Computed values

compound, symmetry, system, method, mean atomic volume [Å³ per atom], measured
cubic BaSrZrTiO6, "F-43m, cubic", +2% isotropic strain within the (001) plane, DFT-PBE, 14.0, -
orthorhombic In2BP2As, "Imm2, orthorhombic", -, PBEsol+D3, 20.3, -
orthorhombic SbGaS2Te, "Imm2, orthorhombic", at 4 GPa, PET-OMAD-S (machine-learned potential), 25.1, -
trigonal intermetallic Ti3Mo2Cu5, "P3m1, trigonal", -, DFT-PBEsol, 13.8, -
TaSi2, I4/mmm, -, r2SCAN+rVV10, 14.5, TaSi2 (P6422): volume = 14.47 Å³/atom (diffraction)
TaReSi, Ima2, +1% biaxial strain in the (100) plane, DFT-PBEsol, 14.9, -
monoclinic TiVGe2Si2, "C2, monoclinic", -, optB88-vdW, 14.9, -
orthorhombic SiGe, "Imm2, orthorhombic", -, SevenNet-0 (machine-learned potential), 21.8, -
orthorhombic Sn2AsBr, "Amm2, orthorhombic", -, rVV10, 29.2, -
CuAu-ordered Ga2AsSb, P-4m2, -, PET-OMAD-S+D3(BJ) (machine-learned potential), 24.7, -
monoclinic HgNCl, "P2_1/c, monoclinic", at 4 GPa, DFT-r2SCAN, 22.1, -
monoclinic RuNiSi2 (ruthenium nickel silicide), "P2_1, monoclinic", +0.8% [001] uniaxial strain, MACE-MPA-0+D3(BJ) (machine-learned potential), 11.8, -